Computed values

Task: estimate the PBE result for triclinic Ga3In2AsN4 in No. 1 (+0.8% [001] uniaxial strain).
Answer: calculated E_gap 0.26 eV

In experiments on unstrained Mo0.5W0.5S2 (alloy, P63/mmc), the band gap is 1.4 eV (photoluminescence at ambient conditions).
Task: estimate the rev-vdW-DF2 result for hexagonal ordered Mo0.5W0.5S2 in No. 187 ((0001) plane strained biaxially by +0.8%).
Answer: calculated E_gap 0.82 eV